Simulation summary

We ran DFT-r2SCAN on ordered Ta0.25Nb0.75P [C2, No. 5] and found that its unit-cell edge length a is 4.716 Å, its lattice constant b is 11.42 Å, its lattice parameter c is 4.718 Å, its density ρ is 7.630 g/cc, its nearest-neighbor distance averaged over all atoms is 2.533 Å and its conventional unit-cell parameter β is 90.09 deg.
We ran DFT-PBE on Ba3HfO9Zr2 [P-3m1, No. 164] and found that its unit-cell edge length a is 5.963 Å, its lattice parameter c is 7.303 Å, its density ρ is 6.771 g/cc and its nearest-neighbor distance averaged over all atoms is 2.279 Å.
We ran PBE+D3(BJ) on BiTaSe4 [P-6m2] (-0.75% biaxial strain in the (0001) plane) and found that its unit-cell edge length a is 3.529 Å, its lattice parameter c is 13.26 Å, its density ρ is 8.192 g/cc, its nearest-neighbor distance averaged over all atoms is 2.748 Å, its shortest Bi nearest-neighbour distance is 2.875 Å and its distance from Bi to its farthest first-shell neighbor is 2.875 Å.
When CrCu2F4O [Cmcm, No. 63] is calculated with PBE+U, the unit-cell edge length a is 4.070 Å, the lattice constant b is 10.54 Å and the lattice parameter c is 9.889 Å.
When N3NbZr2 [P-3m1, No. 164] is calculated with DFT-PBEsol, the unit-cell edge length a is 3.183 Å, the lattice parameter c is 7.750 Å, the density ρ is 7.749 g/cc, the nearest-neighbor distance averaged over all atoms is 2.237 Å, the shortest Nb nearest-neighbour distance is 2.216 Å and the distance from Nb to its farthest first-shell neighbor is 2.216 Å.
We ran r²SCAN+D3(BJ) on W4SSe6Te [Cm] (-1.5% biaxial strain in the (100) plane) and found that its unit-cell edge length a is 27.13 Å, its lattice constant b is 3.262 Å, its lattice parameter c is 5.644 Å, its density ρ is 9.306 g/cc, its nearest-neighbor distance averaged over all atoms is 2.506 Å and its shortest W nearest-neighbour distance is 2.397 Å.
When B5GaN4P2 [Amm2, No. 38] (1.5 GPa) is calculated with PBE+D3(BJ), the unit-cell edge length a is 6.458 Å, the lattice constant b is 2.818 Å, the lattice parameter c is 15.13 Å, the density ρ is 2.916 g/cc, the nearest-neighbor distance averaged over all atoms is 1.558 Å and the shortest N nearest-neighbour distance is 1.382 Å.
When ZnSnO3 [R32] is calculated with DFT-PBEsol, the unit-cell edge length a is 5.274 Å, the lattice parameter c is 14.21 Å, the density ρ is 6.757 g/cc, the nearest-neighbor distance averaged over all atoms is 2.030 Å and the shortest Sn–X distance (X any atom) is 2.039 Å.
When CoNiRuSi6 [P3m1, No. 156] (biaxial ε_∥ = +1.5%, (0001) plane) is calculated with DFT-PBE, the unit-cell edge length a is 3.896 Å, the lattice parameter c is 9.576 Å, the density ρ is 5.108 g/cc, the nearest-neighbor distance averaged over all atoms is 2.347 Å, the shortest Ru nearest-neighbour distance is 2.412 Å and the distance from Ru to its farthest first-shell neighbor is 2.508 Å.
We ran DFT-PBEsol on TaNiSi2 [I4/mmm] and found that its unit-cell edge length a is 3.634 Å, its lattice parameter c is 8.037 Å, its density ρ is 9.257 g/cc, its nearest-neighbor distance averaged over all atoms is 2.569 Å, its shortest Si nearest-neighbour distance is 2.569 Å and its distance from Si to its farthest first-shell neighbor is 2.709 Å.
Experimentally, Mn2Th (P63/mmc) has a = 5.48, c = 8.95 Å (C14). We ran DFT-r2SCAN on C14 Laves phase Mn2Th [P6_3/mmc, No. 194] and found that its unit-cell edge length a is 5.534 Å, its lattice parameter c is 9.190 Å, its density ρ is 9.319 g/cc, its nearest-neighbor distance averaged over all atoms is 2.883 Å, its shortest Mn nearest-neighbour distance is 2.684 Å and its distance from Mn to its farthest first-shell neighbor is 3.282 Å.
When RuWO5 [Amm2] is calculated with DFT-r2SCAN, the unit-cell edge length a is 3.740 Å, the lattice constant b is 3.911 Å, the lattice parameter c is 12.36 Å, the density ρ is 6.702 g/cc, the nearest-neighbor distance averaged over all atoms is 1.880 Å and the shortest Ru nearest-neighbour distance is 1.870 Å.
We ran DFT-PBE on ordered GaP0.25As0.75 [I-42m, No. 121] and found that its unit-cell edge length a is 5.688 Å, its lattice parameter c is 11.37 Å, its density ρ is 4.826 g/cc and its nearest-neighbor distance averaged over all atoms is 2.433 Å.
When Ag3NbSe4 [P-43m, No. 215] is calculated with DFT-PBEsol, the unit-cell edge length a is 6.082 Å, the density ρ is 5.406 g/cc and the nearest-neighbor distance averaged over all atoms is 2.518 Å.
Measurements on AlNi (Pm-3m) find a = 2.887 Å (B2 (CsCl type), stoichiometric) and a density of 5.86 g/cm³. We ran DFT-PBE on B2 AlNi [Pm-3m, No. 221] and found that its unit-cell edge length a is 2.892 Å, its density ρ is 5.882 g/cc, its nearest-neighbor distance averaged over all atoms is 2.504 Å, its shortest Al nearest-neighbour distance is 2.504 Å and its distance from Al to its farthest first-shell neighbor is 2.504 Å.
We ran DFT-r2SCAN on ordered Ga0.5Al0.5Sb [C2/m, No. 12] (biaxial ε_∥ = +2%, (001) plane) and found that its unit-cell edge length a is 6.710 Å, its lattice constant b is 5.109 Å, its lattice parameter c is 6.482 Å, its density ρ is 5.929 g/cc, its nearest-neighbor distance averaged over all atoms is 2.857 Å and its shortest Sb nearest-neighbour distance is 2.835 Å.
We ran DFT-PBE on AlGa2InO6 [R3, No. 146] and found that its unit-cell edge length a is 5.143 Å, its lattice parameter c is 13.65 Å, its density ρ is 6.009 g/cc and its nearest-neighbor distance averaged over all atoms is 1.953 Å.
When ordered In0.5Al0.5 [R-3m, No. 166] (2 GPa) is calculated with DFT-PBEsol, the unit-cell edge length a is 3.123 Å, the lattice parameter c is 14.46 Å, the density ρ is 5.782 g/cc, the nearest-neighbor distance averaged over all atoms is 3.010 Å, the shortest Al nearest-neighbour distance is 3.010 Å and the distance from Al to its farthest first-shell neighbor is 3.123 Å.
In experiments on F4Sn (I4/mmm), a = 4.048, c = 7.93 Å (F4Sn type) and the density is 4.78 g/cm³ (tetragonal, 298 K). When F4Sn [I4/mmm, No. 139] is calculated with r²SCAN+D3(BJ), the unit-cell edge length a is 4.072 Å, the lattice parameter c is 7.702 Å, the density ρ is 5.063 g/cc, the nearest-neighbor distance averaged over all atoms is 1.954 Å and the distance from F to its farthest first-shell neighbor is 2.036 Å.
In the lab, unstrained Al2Ca3N4 (monoclinic, second polymorph) shows a density of 3.166 g/cm³ (single crystal, calculated from X-ray cell). We ran DFT-PBE on beta-Al2Ca3N4 (uniaxial [001] strain of +2%) and found that its unit-cell edge length a is 10.54 Å, its lattice constant b is 8.275 Å, its lattice parameter c is 5.654 Å, its density ρ is 3.103 g/cc, its nearest-neighbor distance averaged over all atoms is 2.102 Å and its shortest Al nearest-neighbour distance is 1.919 Å.
When HfN4NbTi2 [P2/m, No. 10] (12 GPa) is calculated with DFT-PBEsol, the unit-cell edge length a is 5.230 Å, the lattice constant b is 3.017 Å, the lattice parameter c is 5.246 Å, the density ρ is 8.997 g/cc, the nearest-neighbor distance averaged over all atoms is 2.117 Å and the shortest Ti nearest-neighbour distance is 2.095 Å.
When NbO6Sr2Zr [P4/mmm, No. 123] (1.5 GPa) is calculated with DFT-PBE, the unit-cell edge length a is 4.104 Å, the lattice parameter c is 8.216 Å, the density ρ is 5.464 g/cc, the nearest-neighbor distance averaged over all atoms is 2.207 Å, the shortest Sr nearest-neighbour distance is 2.887 Å and the distance from Sr to its farthest first-shell neighbor is 2.920 Å.
We ran PBE+D3(BJ) on Hf2SSe2Te [Cm] (-2.4% uniaxial strain along [001]) and found that its unit-cell edge length a is 25.76 Å, its lattice constant b is 3.749 Å, its lattice parameter c is 6.297 Å, its density ρ is 7.569 g/cc, its nearest-neighbor distance averaged over all atoms is 2.642 Å and its shortest S nearest-neighbour distance is 2.527 Å.
When SnGeSe4 [P2/m] is calculated with PBE+D3(BJ), the unit-cell edge length a is 5.930 Å, the lattice constant b is 3.721 Å, the lattice parameter c is 6.465 Å, the density ρ is 5.904 g/cc, the nearest-neighbor distance averaged over all atoms is 2.619 Å and the conventional unit-cell parameter β is 90.04 deg.
In the lab, BiNbO4 (phase not stated) shows a density of 7.297 g/cm³ (from XRD lattice parameters). We ran DFT-PBE on BiNbO4 [Cmmm] and found that its unit-cell edge length a is 7.239 Å, its lattice constant b is 7.362 Å, its lattice parameter c is 3.255 Å, its density ρ is 7.006 g/cc and its nearest-neighbor distance averaged over all atoms is 2.052 Å.
When Na2CoTi3O8 [R3] is calculated with PBE+U, the unit-cell edge length a is 6.050 Å and the lattice parameter c is 16.82 Å.
We ran DFT-PBE on Ca6Fe4Sb13Tb [P4/m, No. 83] and found that its unit-cell edge length a is 11.37 Å and its lattice parameter c is 4.570 Å.
In experiments on BaPb (Cmcm), a = 5.29, b = 12.6, c = 4.78 Å (on the paper's own axes). When BaPb [Cmcm, No. 63] (biaxial ε_∥ = -0.8%, (001) plane) is calculated with DFT-PBEsol, the unit-cell edge length a is 5.266 Å, the lattice constant b is 12.57 Å, the lattice parameter c is 4.819 Å, the density ρ is 7.175 g/cc, the nearest-neighbor distance averaged over all atoms is 3.365 Å and the shortest Pb nearest-neighbour distance is 3.109 Å.
When Ta2Si4C5 [R-3m] is calculated with rVV10, the unit-cell edge length a is 3.100 Å, the lattice parameter c is 45.82 Å, the density ρ is 6.980 g/cc, the nearest-neighbor distance averaged over all atoms is 1.970 Å, the shortest Si nearest-neighbour distance is 1.867 Å and the distance from Si to its farthest first-shell neighbor is 1.942 Å.
When In3Ga2AlAs6 [Cm] is calculated with DFT-PBE, the unit-cell edge length a is 15.63 Å, the lattice constant b is 4.202 Å, the lattice parameter c is 10.06 Å, the density ρ is 5.014 g/cc, the nearest-neighbor distance averaged over all atoms is 2.534 Å and the conventional unit-cell parameter β is 105.8 deg.
In experiments on unstrained O2Sn (P42/mnm), a = 4.74, c = 3.187 Å (powder, room-temperature XRD) and the density is 6.99 g/cm³. When rutile O2Sn [P4_2/mnm, No. 136] (biaxial ε_∥ = +1.5%, (001) plane) is calculated with DFT-PBE, the unit-cell edge length a is 4.905 Å, the lattice parameter c is 3.212 Å, the density ρ is 6.478 g/cc, the nearest-neighbor distance averaged over all atoms is 2.091 Å, the shortest Sn nearest-neighbour distance is 2.091 Å and the distance from Sn to its farthest first-shell neighbor is 2.129 Å.
We ran DFT (LDA) on ordered Co2In0.5Ga0.5 [P-6m2, No. 187] and found that its unit-cell edge length a is 4.122 Å, its lattice parameter c is 4.883 Å, its density ρ is 9.714 g/cc and its nearest-neighbor distance averaged over all atoms is 2.360 Å.